First-principles data

Crystal  Space group  Method  Remark  Mean atomic volume [Å³/atom]  experiment
Tl2ReBr6  C2/m, #12  r2SCAN+rVV10  not the ground state  30.3  -
Nb2Ta2VAl  C2/m, #12  mBEEF  -  16.7  -
NaCu3ZrTe2S2  Cmm2, #35  HSE06  -  24.2  -
NbW2Cu2Al4  C2/m, #12  PBEsol  -  14.5  -
HfTaCr  Imma, #74  HSE06  -  17.2  -
Nb3W3Ga2  R32  SevenNet-l3i5 (machine-learned potential)  -  16.6  -
Cu2CdGeSTe3  Cm, #8  r2SCAN  -  26.2  -
YLu7N4Bi4  I-42m, #121  PBEsol  -  21.5  -
BiPS  P1  HSE06+D3  doubtful: the cells may differ in a second way, such as a distortion that only some of them made, so their differences needn't come from the stated change  25.7  -
Cd5S2Se3  Cm  r2SCAN  -  27.5  -
Hf2ZrSSe5  Cm, #8  HSE06+D3  -  25.3  -
YMoN3  C2/c  PET-OMAD-S (machine-learned potential)  -  14.4  -
ScHf2N3  P-3m1, #164  r2SCAN  -  11.5  -
ZnIn4Sb4Se  Cm, #8  PET-OMat-S+D3(BJ) (machine-learned potential)  doubtful  32.8  -
Gd2YZn6Al6  Fmmm, #69  PBEsol  -  18.0  -
PdPtSi  P4/nmm  PBEsol  -  14.8  -
ordered Al2Te2.5S0.5  Cm, #8  PBEsol  -  31.7  -
Ca2RhN2  I4/mmm, #139  SevenNet-0 (machine-learned potential)  -  16.2  -
TaNb3C5  Cm, #8  PET-OMat-S (machine-learned potential)  -  12.2  -
Mg4Hf3ZrCu3AgIn4  R3m, #160  r2SCAN  -  19.1  -
dinickel silicide  P4/nmm, #129  PBEsol  -  11.2  Ni2Si (P63/mmc): volume 10.22 Å³/atom (diffraction)
CoTi2Ge2  P4/mbm  r2SCAN  -  14.6  -
YbHgSn  P6_3mc, #186  PBEsol  -  24.8  -
K2AgSb  Cmcm, #63  SevenNet-l3i5 (machine-learned potential)  -  35.3  K2AgSb (C2221): volume 33.97 Å³/atom (diffraction)